Simulation summary

Ta₂Mg₅CaO₂N₆ (space group P1) | DFT (r2SCAN) | ε_∞: 6.20 | lowest Γ-point optical vibrational wavenumber: 21 1/cm | highest phonon frequency at Γ with the non-analytical term correction: 836 1/cm | mean infrared-active phonon frequency: 23 1/cm
KLiSn2Te3 (space group P63/mmc) | r2SCANh | ε_∞: 9.59 | lowest Γ-point optical vibrational wavenumber: 22 1/cm | highest phonon frequency at Γ with the non-analytical term correction: 379 1/cm
W₂MgO₇ (space group P2₁/m) | r2SCANh | ε_∞: 3.45 | lowest Γ-point optical vibrational wavenumber: 50 1/cm | highest phonon frequency at Γ with the non-analytical term correction: 1078 1/cm
monoclinic wolframite-type WCuO₄ (space group P2/c) | HSE06, on the structure from r2SCAN+U | ε_∞: 5.01 [experiment: WCuO4 (P-1): electronic permittivity 4.5 (along c, fit to index dispersion from interference fringes)]
LaO₃ (space group Cmcm) | PBEsol, on the structure from r2SCAN+rVV10 | ε_∞: 8.75
TaMg₂LiN₃F (space group Amm2) | DFT (r2SCAN) | ε_∞: 6.77 | lowest Γ-point optical vibrational wavenumber: 137 1/cm | highest phonon frequency at Γ with the non-analytical term correction: 785 1/cm | mean infrared-active phonon frequency: 175 1/cm
NaReO4 (space group Cmcm) | r2SCANh | ε_∞: 2.44 | lowest Γ-point optical vibrational wavenumber: 48 1/cm | highest phonon frequency at Γ with the non-analytical term correction: 1043 1/cm
Ga₂CaO₄ (space group Pna2₁) | r2SCANh | ε_∞: 3.16 | lowest Γ-point optical vibrational wavenumber: 58 1/cm | highest phonon frequency at Γ with the non-analytical term correction: 808 1/cm
Sr₂Br₃F₁₃ (space group P1̄) | PBE0 | ε_∞: 2.06 | lowest Γ-point optical vibrational wavenumber: 35 1/cm | highest phonon frequency at Γ with the non-analytical term correction: 596 1/cm
HfP₂O₇ (space group P1̄) | DFT (r2SCAN) | ε_∞: 2.74 | lowest Γ-point optical vibrational wavenumber: 48 1/cm | highest phonon frequency at Γ with the non-analytical term correction: 1291 1/cm
Ba3Hf2O7 (space group I4/mmm) | DFT (r2SCAN) | ε_∞: 4.16 | lowest Γ-point optical vibrational wavenumber: 64 1/cm | highest phonon frequency at Γ with the non-analytical term correction: 685 1/cm | mean infrared-active phonon frequency: 150 1/cm | smallest principal static dielectric constant: 21.6
BiNaS₂ (space group C2/c) | DFT (r2SCAN) | ε_∞: 9.44 | lowest Γ-point optical vibrational wavenumber: 52 1/cm | highest phonon frequency at Γ with the non-analytical term correction: 288 1/cm | mean infrared-active phonon frequency: 107 1/cm
WSiO5 (space group Pnma) | DFT (r2SCAN) | ε_∞: 4.13 | lowest Γ-point optical vibrational wavenumber: -35 1/cm | highest phonon frequency at Γ with the non-analytical term correction: 1182 1/cm
MgCuNaSiS₄ (space group Pc) | DFT (r2SCAN) | ε_∞: 4.70 | lowest Γ-point optical vibrational wavenumber: 63 1/cm | highest phonon frequency at Γ with the non-analytical term correction: 555 1/cm
SnNaN (space group P6₃mc) | DFT (r2SCAN) | ε_∞: 7.44
TiLi₂O₃ (space group Immm) | hybrid DFT (HSE06) | ε_∞: 4.47 | lowest Γ-point optical vibrational wavenumber: -190 1/cm | highest phonon frequency at Γ with the non-analytical term correction: 859 1/cm
LiVO3 (space group C2/c) | DFT (r2SCAN) | ε_∞: 3.40 | lowest Γ-point optical vibrational wavenumber: 88 1/cm | highest phonon frequency at Γ with the non-analytical term correction: 1021 1/cm | mean infrared-active phonon frequency: 387 1/cm
Sr2RhMoO6 (space group I4/m) | HSE06, on the structure from r2SCAN+U | ε_∞: 6.47
Bi2Ti2O7 (space group Ima2) | r2SCANh | ε_∞: 5.87 | lowest Γ-point optical vibrational wavenumber: 40 1/cm | highest phonon frequency at Γ with the non-analytical term correction: 795 1/cm
CuRb₅As₂ (space group P6₃/mmc) | DFT (r2SCAN) | ε_∞: 5.70
Na₂KPO₄ (space group P4̄2₁c) | DFT (r2SCAN) | ε_∞: 2.30 | lowest Γ-point optical vibrational wavenumber: 50 1/cm | highest phonon frequency at Γ with the non-analytical term correction: 1079 1/cm | mean infrared-active phonon frequency: 116 1/cm
MoTeO₆ (space group R3̄) | hybrid DFT (HSE06) | ε_∞: 5.36 | lowest Γ-point optical vibrational wavenumber: 161 1/cm | highest phonon frequency at Γ with the non-analytical term correction: 991 1/cm | mean infrared-active phonon frequency: 173 1/cm
ordered ZnSn₀.₅Ge₀.₅N₂ (space group I4̄) | r2SCANh | ε_∞: 5.88 | lowest Γ-point optical vibrational wavenumber: 160 1/cm | highest phonon frequency at Γ with the non-analytical term correction: 778 1/cm
Sc2S3 (space group Cmc21) | HSEsol | ε_∞: 6.61 | lowest Γ-point optical vibrational wavenumber: 70 1/cm | highest phonon frequency at Γ with the non-analytical term correction: 422 1/cm